PdNiGe2 (Pmn21), uniaxial strain ∥ [001]: +1% by PET-MAD-S 1.6 (machine-learned potential) → volume per atom 14.9 Å3/atom
BeZn3S4 (P3m1) by PET-OMAD-S (machine-learned potential) → volume per atom 18.0 Å3/atom
chalcopyrite copper gallium telluride (I-42d), uniaxial strain ∥ [001]: -1.5% by GGA-PBE → volume per atom 28.1 Å3/atom
Mg2CdZn2O5 (R3m) by PET-OMAD-S (machine-learned potential) → volume per atom 12.6 Å3/atom
Ga4TeSe2S (P3m1) by DFT-LDA → volume per atom 24.0 Å3/atom
NbN (P-62m) by GGA-PBE → volume per atom 11.5 Å3/atom; vs expt.: NbN (Fm-3m): volume = 10.52 Å³/atom (diffraction)
CeNiSn (P63/mmc), at 0.5 gigapascals by r²SCAN → volume per atom 21.9 Å3/atom; vs expt.: CeNiSn (Pnma) at ambient pressure: volume = 21.77 Å³/atom (diffraction)
ordered Mg0.5Zn0.5S0.5Se0.5 (P3m1) by r²SCAN → volume per atom 22.7 Å3/atom
CsKWF6 (I-4m2) by PET-MAD-S 1.6 (machine-learned potential) → volume per atom 18.9 Å3/atom
rock salt cadmium telluride (Fm-3m) by GGA-PBE → volume per atom 28.5 Å3/atom; vs expt.: CdTe (F-43m): volume = 34.01 Å³/atom (diffraction)
VMoN2 (Pmm2) by GGA-PBEsol → volume per atom 9.2 Å3/atom
BaPbTi2O6 (I4mm) by GGA-PBE → volume per atom 14.1 Å3/atom
SrAl2HfO6 (I-42m) by r²SCAN → volume per atom 10.1 Å3/atom
Mg8S7Se (P3m1), -1% uniaxial strain along [0001] by PET-OMat-S (machine-learned potential) → volume per atom 23.5 Å3/atom
Nb3MoCo8 (P-4m2) by r²SCAN (remark: doubtful) → volume per atom 12.8 Å3/atom
In3PAsSb (Cm), +1.5% biaxial strain in the (001) plane by PET-MAD-S 1.6 (machine-learned potential) → volume per atom 29.9 Å3/atom
orthorhombic chromium monoboride, uniaxial strain ∥ [010]: +2% by DFT-LDA → volume per atom 8.0 Å3/atom; vs expt.: unstrained CrB (Cmcm): volume = 8.50 Å³/atom (diffraction)
WSiC2 (P63mc) by r²SCAN → volume per atom 11.6 Å3/atom
ordered Ge1.5Si1.5N4 (Imm2), (001) in-plane biaxial strain of -0.75% by PET-MAD-S 1.6 (machine-learned potential) → volume per atom 8.9 Å3/atom
Hg4P (R-3m) by GGA-PBEsol → volume per atom 21.5 Å3/atom
CsSn2Cl5 (I4/mcm), (001) in-plane biaxial strain of -1% by PET-OMat-S (machine-learned potential) → volume per atom 32.6 Å3/atom; vs expt.: unstrained CsSn2Cl5 (I4/mcm): volume = 30.91 Å³/atom (diffraction)
Cd3SeTe2 (P-3m1) by r²SCAN → volume per atom 26.4 Å3/atom
SrInNiO4 (Pnma) by PBE+U → volume per atom 16.4 Å3/atom
Pb3VMnO8 (R3m) by SevenNet-0 (machine-learned potential) → volume per atom 15.3 Å3/atom
YSc2AlN4 (I-4m2), uniaxial strain ∥ [100]: -0.75% by GGA-PBE → volume per atom 11.8 Å3/atom
Fe3Co3Si2 (R3m), (0001) in-plane biaxial strain of -1.5% by GGA-PBEsol → volume per atom 10.5 Å3/atom
ordered W0.5Mo0.5S1.25Se0.75 (P3m1) by CHGNet 0.3.0+D3(BJ) (machine-learned potential) → volume per atom 18.4 Å3/atom
Ba4As3 (I-43d) by PBE+D4 → volume per atom 35.7 Å3/atom
ordered NbW0.5Mo0.5 (P2/m) by DFT-LDA → volume per atom 16.0 Å3/atom
hafnium germanate (Cmmm) by PET-MAD-S 1.6 (machine-learned potential) → volume per atom 10.9 Å3/atom; vs expt.: HfGeO4 (I41/a): volume = 10.34 Å³/atom (diffraction)
trigonal tellurium, (10-10) in-plane biaxial strain of +1.5% by PBEsol+D3 → volume per atom 32.1 Å3/atom; vs expt.: unstrained Te (P3121): volume = 33.99 Å³/atom (diffraction)
ordered Ga1.5Al0.5O3 (Cm) by PET-MAD-S 1.6+D3(BJ) (machine-learned potential) → volume per atom 10.1 Å3/atom